Calculated properties

MgY2O4 in I4/mmm, #139, pressurized to 4 GPa by PBEsol -> V/N 11.5 Å³/atom
In3Ga2AlN6 in Cm, #8, pressurized to 4 GPa by PBE -> V/N 13.3 Å³/atom
δ-TiH2, -1.2% axial strain in the [111] direction by r2SCAN -> V/N 7.2 Å³/atom; vs expt.: unstrained TiH2 (Fm-3m): volume 7.25 Å³/atom (diffraction)
LiBeAs in P4/nmm, +0.75% biaxial strain in the (110) plane by PBE -> V/N 14.6 Å³/atom; vs expt.: unstrained LiBeAs (P4/nmm): volume 14.57 Å³/atom (diffraction)
ordered In0.625Sc0.375N in Cmm2, #35 by PET-MAD-S 1.6 (machine-learned potential) -> V/N 15.2 Å³/atom
Sr2Ti2O3Se3 in Cmmm, #65, pressurized to 6 GPa by PBE -> V/N 17.6 Å³/atom
ZrGeO4 in P-4m2, #115 by PBEsol -> V/N 10.6 Å³/atom; vs expt.: ZrGeO4 (I41/a): volume 10.41 Å³/atom (diffraction)
A15 Mo3Si in Pm-3n, #223 by PBEsol -> V/N 14.4 Å³/atom; vs expt.: volume 14.58 Å³/atom (diffraction)
WNbCSi in R3m, #160 by PET-OMAD-S (machine-learned potential) -> V/N 13.3 Å³/atom
BaAg2S2 in P-3m1, #164, under biaxial strain of +3% in the (10-10) plane by MACE-MPA-0 (machine-learned potential) -> V/N 25.7 Å³/atom; vs expt.: unstrained BaAg2S2 (P-3m1): volume 23.97 Å³/atom (diffraction)
LiSc2Pt in Fm-3m, #225 by r2SCAN -> V/N 17.9 Å³/atom
Hf4CoIr3Sb4 in P-43m, #215 by LDA -> V/N 19.4 Å³/atom